With PBEsol+D3(BJ), we obtain for CuAu-ordered CuInS2 (P-4m2) a ΔHf of -0.6 eV atom⁻¹. When CuInS2 (I-42d) is measured, the formation enthalpy is -222 kJ/mol (give or take 0.034, from 902 to 1,110 K, by Knudsen-cell mass spectrometry).
With GGA-PBEsol, we obtain for Pd4CoNi (P4/nmm, No. 129) a D_calc of 11.29 g cm⁻³, a nearest-neighbor distance averaged over all atoms of 2.577 Å, a lattice constant a of 2.691 Å, a c-axis length of 22.07 Å and a mean separation ⟨d⟩ between palladium and its 12 closest neighbors of 2.686 Å.
With r2SCAN meta-GGA, we obtain for KRbInCuCl6 (F-43m, No. 216) (SL with (m, n) = (1, 1)) a D_calc of 3.361 g cm⁻³, a nearest-neighbor distance averaged over all atoms of 2.708 Å, a lattice constant a of 10.06 Å, a mean separation ⟨d⟩ between rubidium and its 12 closest neighbors of 3.558 Å and a mean separation ⟨d⟩ between potassium and its 12 closest neighbors of 3.558 Å.
With MS-PBEl, we obtain for Ti4PdCu (Cmmm, No. 65) (remark: doubtful: it includes the strain energy of another functional's geometry) a ΔHf of -0.3 eV atom⁻¹.
Calculations on a freestanding sheet of tantalum disulphide (two monolayers stacked with a 180° twist, sulfur above sulfur) with r2SCAN+D3(BJ) yield a lattice constant a of 3.325 Å, a nearest-neighbor distance averaged over all atoms of 2.468 Å, a vertical distance between the top and bottom atoms of 9.729 Å and a distance between the centres of the two layers of 6.623 Å.
With r2SCAN meta-GGA, we obtain for Hf2ZrTiN2 (P2/m, No. 10) (SL with (m, n) = (2, 2)) a D_calc of 9.660 g cm⁻³, a nearest-neighbor distance averaged over all atoms of 2.217 Å, a lattice constant a of 5.526 Å, a b-axis lattice constant of 3.190 Å, a c-axis length of 10.22 Å and a cell angle beta (conventional cell) of 90.15 °.
With r2SCAN meta-GGA, we obtain for Hf8VMo (P2/m, No. 10) (SL with (m, n) = (1, 1)) a ΔHf of 0.1 eV atom⁻¹.
With HSE06 hybrid DFT, we obtain for USTe (P4/nmm, No. 129) a net magnetization of 0.7 μB/atom. Experiment gives USTe (Pnma) a saturation moment per atom of 0.5167 μB (magnetisation).
With SOGGA11, we obtain for Lu4Sb2BiAs (R-3m, No. 166) (SL with (m, n) = (1, 1)) (remark: doubtful: it includes the strain energy of another functional's geometry) a ΔHf of -1.3 eV atom⁻¹.
Calculations on BaCa2Zn2CdIn (R3m, No. 160) (SL with (m, n) = (1, 1)) with GGA-PBEsol yield a ΔHf of -0.3 eV atom⁻¹.
With HSE06 hybrid DFT, we obtain for CaMnO2 (Pmmm, No. 47) (SL with (m, n) = (3, 3)) a calculated electronic band gap of 2.8 eV.
With GGA-PBEsol, we obtain for Y2Co4SiGe (C2/m) (2 + 2 superlattice) a mean separation ⟨d⟩ between silicon and its 5 closest neighbors of 2.272 Å and a mean separation ⟨d⟩ between germanium and its 5 closest neighbors of 2.326 Å.
With r2SCAN meta-GGA, we obtain for Sc2VPO8 (I-4m2, No. 119) (SL with (m, n) = (1, 1)) a ΔHf of -3.2 eV atom⁻¹.
With GGA-PBEsol, we obtain for In2S (R-3m) an average DOS within approximately ±0.4 eV of the Fermi level of 0.332 states/eV per atom.
With GGA-PBEsol, we obtain for Cu3Sn (P63/mmc) a ΔHf of 0.0 eV atom⁻¹. When Cu3Sn (phase not stated) is measured, the formation enthalpy is -8 kcal/mol.
Calculations on YZrCo2Al (Imm2, No. 44) with HSE06 hybrid DFT (remark: doubtful: it includes the strain energy of another functional's geometry) yield a ΔHf of -0.1 eV atom⁻¹.
With TASK, we obtain for a sheet of PbAt2 (two layers, parallel, At over a deeper At) a calculated electronic band gap of 3.2 eV.
With HSE06 hybrid DFT, we obtain for YAgGe (P63/mmc, No. 194) a ΔHf of -0.7 eV atom⁻¹.
With r2SCAN meta-GGA, we obtain for LuVCo4 (F-43m) (remark: doubtful) a ΔHf of -0.1 eV atom⁻¹.
With HSE06 hybrid DFT, we obtain for KInSb (C2/m) an electron effective mass of 0.15 m0.
Calculations on VWB4 (Pmmm, No. 47) (SL with (m, n) = (1, 1)) with HSE06 hybrid DFT yield an average DOS within approximately ±0.4 eV of the Fermi level of 0.331 states/eV per atom.
With GGA-PBEsol, we obtain for SrSbO2Br (P21/m, No. 11) a ΔHf of -2.1 eV atom⁻¹.
Calculations on Sr3CaCuAgSb2 (Pm, No. 6) (SL with (m, n) = (2, 2)) with r2SCAN meta-GGA yield a ΔHf of -0.7 eV atom⁻¹.
Calculations on K2ZnCdF6 (P4/mmm, No. 123) (SL with (m, n) = (2, 2)) with BLYP+D3(BJ) (remark: doubtful: it includes the strain energy of another functional's geometry) yield a ΔHf of -2.7 eV atom⁻¹.